Crystal & Symmetry & Case & Theory & Remark & Result & lab value \\
\hline
Mn$_3$CdTe$_4$ & P-3m1 & [11-20] axis strained uniaxially by +2% & SevenNet-0 (machine-learned potential) & not the ground state & E(ε) − E(0) 1.112 meV atom⁻¹; uniaxial tensile stress (negative in compression) 0.745 GPa & - \\
Co$_9$NbTaTi & P4mm & under biaxial strain of -1.5% in the (110) plane & DFT-PBEsol & - & lattice strain Δd/d$_0$ of the (110) planes 1.019 % & - \\
Co$_2$Mn$_2$N & P4/mmm & - & DFT-PBEsol & - & lattice constant a 3.715 angstrom; c 3.658 angstrom; density 7.953 g/cc; mean nearest-neighbour (NN) spacing 1.996 angstrom; shortest center-to-vertex distance in the Co coordination polyhedron 1.829 angstrom; maximum first-shell Co–neighbour separation r$_{max}$ 2.627 angstrom & - \\
Sn$_2$Cs$_2$Cl$_3$Br$_3$ & P4mm & uniaxially strained by +1.6% along [100], zero transverse strain & HSE06@PBE & - & theoretical electronic band gap 1.14 eV & unstrained CsSnCl1.5Br1.5 (alloy, Pm-3m): band gap = 2.26 eV (diffuse reflectance) \\